[r2SCAN+rVV10] calcium magnesium selenide Ca₃MgSe₄ (P4/mmm, #123): mean atomic volume = 24.5 Å3/atom
[r2SCAN+rVV10] Ag₂MgSiS₄ (Pc, #7): mean atomic volume = 21.4 Å3/atom
[HSE06 hybrid DFT] Ba3Bi2O8 (R-3m): mean atomic volume = 18.7 Å3/atom
[r2SCAN+rVV10] CuIn₃₁Te₁₆S₃₂ (Cm, #8), spin-paired calculation: mean atomic volume = 30.7 Å3/atom
[r2SCAN meta-GGA] intermetallic Ta₆Nb₅Rh (Immm, #71): mean atomic volume = 17.5 Å3/atom
[r2SCAN meta-GGA] cerium cobalt boride CeCo₄B (P6/mmm, #191): mean atomic volume = 12.4 Å3/atom [expt.: volume = 12.53 Å³/atom (diffraction)]
[r2SCAN+rVV10] PrSmSi (I4/mmm): mean atomic volume = 27.5 Å3/atom
[r2SCAN meta-GGA] Ti₄₂ON₂₈ (R3̄, #148), spin-paired calculation: mean atomic volume = 11.0 Å3/atom
[r2SCAN+rVV10] CrB-type nickel monoboride: mean atomic volume = 7.8 Å3/atom [expt.: volume = 8.02 Å³/atom (diffraction)]
[r2SCAN meta-GGA] full-Heusler LiPd₂Ge: mean atomic volume = 13.7 Å3/atom
[r2SCAN meta-GGA] Zr₉C₂N₄ (P3̄c1, #165): mean atomic volume = 14.8 Å3/atom
[DFT (PBEsol)] La5CuBi3 (P63/mcm): mean atomic volume = 30.0 Å3/atom
[r2SCAN+rVV10] Na4ZrSe4 (P42/nmc): mean atomic volume = 27.0 Å3/atom
[r2SCAN meta-GGA] tristrontium aluminate (Sr₃Al₂O₆) (R3c, #161): mean atomic volume = 15.3 Å3/atom
[r2SCAN meta-GGA] Nb13Rh3 (Amm2): mean atomic volume = 17.2 Å3/atom
[r2SCAN+rVV10] intermetallic Er₂Mg₃Ru (P4/mmm, #123): mean atomic volume = 22.8 Å3/atom
[r2SCAN meta-GGA] L12 triiron aluminide: mean atomic volume = 12.1 Å3/atom
[r2SCAN meta-GGA] ordered Mg₀.₂₅Cd₀.₂₅Zn₀.₅Te (I4̄2m, #121): mean atomic volume = 31.4 Å3/atom
[r2SCAN+rVV10] Pd32B (Pm-3m), no spin: mean atomic volume = 14.5 Å3/atom
[r2SCAN+rVV10] CuIn₈As₇S₃₂ (I4̄, #82): mean atomic volume = 24.8 Å3/atom
[r2SCAN meta-GGA] fcc Pr (Fm-3m), no spin: mean atomic volume = 36.7 Å3/atom [expt.: Pr (Fm-3m): volume = 34.37 Å³/atom (diffraction)]
[r2SCAN+rVV10] tribarium silicate (Ba₃SiO₅) (I4/mcm, #140): mean atomic volume = 16.4 Å3/atom [expt.: volume = 16.62 Å³/atom (diffraction)]
[DFT-LDA] Ga₂Sb₂Te₅ (P3̄m1, #164): mean atomic volume = 27.6 Å3/atom
[r2SCAN meta-GGA] titanium technetium antimonide TiTc₂Sb (Fm3̄m, #225): mean atomic volume = 15.6 Å3/atom
[r2SCAN meta-GGA] Zr6Co7Al16 (Fm-3m): mean atomic volume = 14.9 Å3/atom
[r2SCAN meta-GGA] strontium cobalt ruthenium oxide SrCoRuO₅ (C2/c, #15): mean atomic volume = 12.8 Å3/atom
[HSE06 hybrid DFT] Pb2LuTaO6 (I4/m): mean atomic volume = 14.0 Å3/atom
[r2SCAN meta-GGA] scandium hafnium nitride ScHfN₂ (R3̄m, #166): mean atomic volume = 11.4 Å3/atom
[HSE06+D3] LiAlTeSe (Cc): mean atomic volume = 24.8 Å3/atom
[HSEsol] In₁₅RhTe₈S₁₆ (Cm, #8), spin-paired calculation: mean atomic volume = 30.9 Å3/atom
[r2SCAN meta-GGA] chalcopyrite BeGeAs₂: mean atomic volume = 19.8 Å3/atom
[r2SCAN meta-GGA] Sm2MgPdO6 (P21/c): mean atomic volume = 11.8 Å3/atom